* NaNbO3 [Pnma]: DFT-LDA density 4.806 g/cm³, mean distance to the nearest neighbour 2.040 Å, lattice constant a 5.473 Å, lattice constant b 7.685 Å, lattice constant c 5.385 Å, shortest distance from Nb to another atom 1.968 Å; vs measured: NaNbO3 (orthorhombic, Pbcm): density 4.55 g/cm³
* cubic ZnS, -1.6% uniaxial strain parallel to [001]: DFT (PBE) theoretical band gap 1.98 eV; vs measured: unstrained ZnS (β, F-43m): band gap 3.54 eV (300 K)
* cubic AlP: AM05 theoretical band gap 1.50 eV; vs measured: band gap 2.5 eV (sphalerite, 298 K)
* rhombohedral ScAlO3 [R3c]: HSE06 hybrid DFT theoretical band gap 6.70 eV
* tetragonal ZrWTe8 [P422]: DFT (PBE) bulk modulus 32 GPa
* trigonal Cu2BiGaO4 [P-3m1]: DFT (PBEsol) mean electron effective mass 0.50 m_e
* monoclinic InGa5N6 [Cm]: mBJ theoretical band gap 2.44 eV
* cubic In3BP4 [P-43m]: WC mean electron effective mass 0.27 m_e
* trigonal ordered BeCdSe1.5Te0.5 [P3m1]: DFT (PBEsol) (remark: doubtful) mean electronic relative permittivity 7.226, long-wavelength refractive index (mean over directions) 2.688
* tetragonal Ca3Hf3Cd2C2 [P-4m2]: SCAN (remark: doubtful: it includes the strain energy of another functional's geometry) formation energy -0.14 eV/atom
* tetragonal ordered Al0.5In0.5Sb [P-4m2], +1.5% uniaxial strain parallel to [001]: PET-OMAD-S (machine-learned potential) lowest optical phonon at the zone centre (negative if imaginary) 52.63 cm⁻¹
* TaN [P63mc]: r2SCAN meta-GGA volume 12.9 Å³/atom; vs measured: TaN (P6/mmm): volume 11.28 Å³/atom (diffraction)